Calculated properties

compound & space group & case & functional & remark & result & expt. \\
\hline
CGeK$_4$S$_6$ & P$\bar{6}$2m, no. 189 & - & DFT (r2SCAN) & - & ε$_s$ 6.0 & - \\
ordered Mg$_{0.25}$Cd$_{0.75}$Te & P3m1, no. 156 & uniaxial strain ε = +2% along [11$\bar{2}$0] & PBE+D3 & - & atomic volume 34.3 Å³/atom & - \\
In$_2$N$_7$Sc$_5$ & C2/m, no. 12 & - & SevenNet-l3i5 (machine-learned potential) & - & heat of formation -1.30 eV per atom & - \\
Pb2AsI & Amm2 & - & GLLB-SC & - & CBM effective mass 0.18 mₑ & - \\
ordered In$_{0.25}$Ga$_{0.75}$Te$_{0.25}$Se$_{0.75}$ & P3m1, no. 156 & +1.5% biaxial strain in (0001), no Poisson relaxation & PBE+D3(BJ) & - & energy difference ΔE with respect to the unstrained lattice 3.411 meV per atom; mean biaxial stress (tension positive) 1.388 GPa & - \\
Sr2SI2 & Ibam & - & DFT-PBE & - & theoretical smallest direct gap 3.167 eV & - \\
ordered Cd$_{0.5}$Zn$_{0.5}$O & P3m1, no. 156 & - & revPBE & without LO-TO splitting & top zone-centre optical mode 520 cm-1 & - \\
ordered Mg$_{0.5}$Hg$_{0.5}$In$_2$S$_4$ & F$\bar{4}$3m, no. 216 & (110) in-plane biaxial strain of +3% & DFT (r2SCAN) & - & CBM effective mass 0.11 mₑ & - \\
ordered Zr$_{0.5}$Ti$_{0.5}$S$_2$ & P2$_1$/m, no. 11 & - & DFT-PBEsol & - & ρ$_{calc}$ 4.050 g/cc; avg. NN distance r$_{NN}$ 2.465 Å; cell length a 6.402 Å; cell parameter along the b axis 3.656 Å; unit cell dimension c 9.860 Å; angle between the a and c axes of the conventional cell 108.2 degrees & - \\
hexagonal-diamond germanium & - & - & GFN1-xTB (tight binding) & - & atomic volume 24.3 Å³/atom & Ge (Fd-3m): volume = 22.64 Å³/atom (298 K, diffraction) \\
ordered In$_{0.5}$Ga$_{0.5}$ & R$\bar{3}$m, no. 166 & - & DFT-PBEsol & doubtful & electronic DOS in a window of about ±0.2 eV centered on the Fermi energy 0.364 states/eV per atom & - \\
AsAuSi & F$\bar{4}$3m, no. 216 & - & WC & doubtful & average band velocity magnitude at E$_F$ 5.707 10⁵ m/s & - \\